defect stannite HgIn2Te4; BEEF-vdW; compression modulus: 22 GPa; vs measured: bulk modulus 29.9 GPa (defect stannite, single crystal, ultrasonic pulse superposition)
eulytine (Bi4Si3O12); revPBE+D3; static k value: 17.0; vs measured: static permittivity 13.7 (single crystal, dielectric measurement versus frequency)
A-type Pr2O3 in P-3m1, no. 164, single point on the r2SCAN geometry; HSE (remark: 4f levels left out); calculated energy band gap: 5.18 eV; vs measured: band gap 3.9 eV (single crystal, optical absorption edge)
Os in P63/mmc, no. 194; AM05; compression modulus: 444 GPa; vs measured: bulk modulus 373 GPa (hcp, 298 K, annealed)
scheelite-type BaMoO4 in I41/a; r²SCAN0; electronic part of the relative permittivity (εel): 3.16
MgGa2S4 in C2/c, no. 15; B3LYP; cell length a: 13.124 Å; lattice constant b: 22.979 Å; c lattice constant: 6.508 Å; lattice angle β: 108.20 degrees
chalcopyrite CuGaSe2 in I-42d; rVV10; aggregate shear modulus: 26.6 GPa; E (polycrystalline average): 69.5 GPa; isotropic Poisson's ratio: 0.305; stiffness matrix element C11: 81.5 GPa; stiffness matrix element C12: 48.6 GPa; stiffness matrix element C13: 48.4 GPa
FeSi-type MnSi; vdW-DF2; heat of formation: -0.12 eV atom⁻¹; vs measured: formation enthalpy -60.7 kJ/mol (298 K)
BaLa2In2S7 in Pbam, no. 55, single point on the r2SCAN geometry; G0W0 and the Wannier-Mott model, for the lowest exciton, which may be dark or indirect (remark: with the binding by the Wannier–Mott model); calculated optical gap: 2.54 eV
orthorhombic CuGeO3 in Pmma; GGA-PBEsol; volume: 12.3 Å³/atom; vs measured: volume 11.98 Å³/atom (diffraction)
Ba2BiInS5 in Cmc21, no. 36; vdW-DF2; volume: 30.0 Å³/atom; vs measured: volume 27.36 Å³/atom (293 K, diffraction)
rock-salt TaC in Fm-3m; PET-OMATPES (a learned potential that was trained on r²SCAN), at its own relaxed structure and not DFT's; volume: 11.1 Å³/atom; vs measured: volume 11.04 Å³/atom (diffraction)